First-principles data

[GGA-PBEsol] SnCu₂SeS₂ [C2/m]: ΔE_f = -0.18 eV atom⁻¹
[r²SCAN] Ta₂VFe₃ [R-3m], 120° spin structure: total magnetic moment per atom = 0.00 μB per atom
[HSEsol] Ga₅H₉ [I4mm], under 2 GPa: computed VBM–CBM gap = 2.78 eV
[GGA-PBEsol] InVO4 [Cmcm], +1% biaxial strain in the (001) plane: electron effective mass m* = 2.17 m₀
[r2SCAN+D3(BJ)] C₂H₈ClNOGe [P-1]: ΔE_f = -0.25 eV atom⁻¹
[MACE-MPA-0+D3(BJ) (machine-learned potential)] Al6As5Sb [Pm]: Hill-averaged shear modulus G_H = 32.78 GPa, polycrystalline Young's modulus (Hill) = 86.94 GPa, ν (Hill average) = 0.326, calculated Vickers hardness (empirical relation) = 4.949 GPa, longitudinal wave speed c_L in a polycrystal = 5.732 km/s, v_t (polycrystal) = 2.911 km/s
[vdW-DF2] Cu₂HgPbS₃Se [P1], P1 ordering, 67% unlike pairs (remark: doubtful: it includes the strain energy of another functional's geometry): energy difference ΔE with respect to the Cm ordered configuration = -11.52 meV atom⁻¹
[rev-vdW-DF2] Zn2In2S5 [R3m], -0.75% biaxial strain in the (11-20) plane (remark: doubtful: the gap is so narrow that the bands may be crossed or inverted): computed VBM–CBM gap = 0.08 eV [observed: unstrained Zn2In2S5 (IIIa, R3m): band gap 2.5 eV (300 K, direct, E perpendicular to c, reflection)]
[MS2] AuCu₂Sn₃ [P6₃/mmc]: computed VBM–CBM gap = 0.00 eV
[HSE] Mg₈S₃Se₄Te [P4/mmm]: computed direct band gap = 2.591 eV
[PBEsol+DMFT] AgCu2O4 [P-1], P-1 order with 67% unlike pairs: maximum dynamically screened moment of a d shell in the paramagnetic state = 0.214 Bohr magnetons, maximum instantaneous local moment of a d shell = 0.837 Bohr magnetons, quasiparticle mass enhancement factor m*/m_b = 1.572
[MN12-SX] Pb₂I₃Br [P-3m1]: computed VBM–CBM gap = 2.15 eV
[MGGAC] Co2CuIn [P4/mmm]: electronic DOS in a window of about ±0.2 eV centered on the Fermi energy = 0.460 states/eV per atom, spin polarization around the Fermi energy = -31.86 %, max. atomic spin moment m_s = 1.808 Bohr magnetons
[SCAN0] MgGeO₃ [P2₁/m], ε_[010] = +3%, uniaxial: computed VBM–CBM gap = 5.94 eV [observed: unstrained MgGeO3 (Pbca): optical gap 5.68 eV (polycrystal, 295 K, diffuse reflectance)]
[LDA] Na₅Co₂S₄Br [I4mm]: max. atomic spin moment m_s = 1.577 Bohr magnetons
[HSE] Mg₄S₂SeTe [P-4m2]: computed direct band gap = 2.728 eV, direction-averaged hole mass m_h (harmonic mean) = 0.631 m₀
[GGA-PBEsol] Rb2MnF4 [Fmmm]: electron effective mass m* = 0.48 m₀
[RPA@r2SCAN] La₄InTe₂S [I4/mmm] (remark: doubtful: it includes the strain energy of another functional's geometry): ΔE_f = -1.51 eV atom⁻¹
[M06-SX] Pb₂YNbO₆ [C2/m], in the Pb₂LaNbO₆ lattice: computed direct band gap = 3.867 eV, median optical transition energy E_med = 7.220 eV
[DD-r2SCANH] Rb₂ScSbSe₄ [P2/m]: computed direct band gap = 2.158 eV
[HSE] Co₂Ag₂Ir₃ [Cm], -0.8% (001) biaxial strain (remark: doubtful: it relaxed to a cell whose proportions differ from the given one's by over 8%): computed VBM–CBM gap = 0.00 eV
[LDA] MnIr₅Al₄ [P4/mmm] (remark: doubtful: it includes the strain energy of another functional's geometry): ΔE_f = -0.74 eV atom⁻¹
[r²SCAN] CoCu [Pm-3m], under 10 GPa: electronic DOS in a window of about ±0.2 eV centered on the Fermi energy = 0.801 states/eV per atom, mean Fermi speed = 3.938 10⁵ m/s, spin polarization around the Fermi energy = -63.31 %, max. atomic spin moment m_s = 1.736 Bohr magnetons, enthalpy difference with respect to the P-3m1 structure = 267.6 meV atom⁻¹
[SevenNet-l3i5+D3(BJ) (machine-learned potential)] Ga₅Al₃Se₅S₃ [P3m1], ε_[1-100] = +1.5%, uniaxial: volume per atom = 23.6 Å³/atom
[GGA-PBEsol] WCo₃Si₅ [I-4m2], -0.8% (001) biaxial strain: volume per atom = 13.0 Å³/atom
[vdW-DF2] Ga₄TiO₈ [C2/m]: computed VBM–CBM gap = 2.45 eV
[r2SCAN+rVV10] SnMoSe₄ [Cm], under 4 GPa: unit-cell parameter a = 11.77 Å, lattice parameter b = 3.462 Å, lattice parameter c = 6.483 Å, crystal density = 6.812 g/cm3, average nearest-neighbour interatomic distance = 2.559 Å, minimum distance from Sn to its nearest neighbors = 2.728 Å
[r²SCAN] CsKCa₂Sb₂ [P4mm]: computed VBM–CBM gap = 1.86 eV
[HSE] Ir₃AgCu₄ [Cm], +1% (001) biaxial strain: computed VBM–CBM gap = 0.00 eV
[rev-vdW-DF2] CrSCl [P3m1], under 4 GPa: relative volume change = -8.669 %
[HSE] ZrHg₂Sb [I-4m2], -2.4% (001) biaxial strain: computed VBM–CBM gap = 0.00 eV
[r²SCAN] Pb₂SnSiAs₄ [I-4], in the Pb₂SnSiP₄ lattice: computed direct band gap = 0.615 eV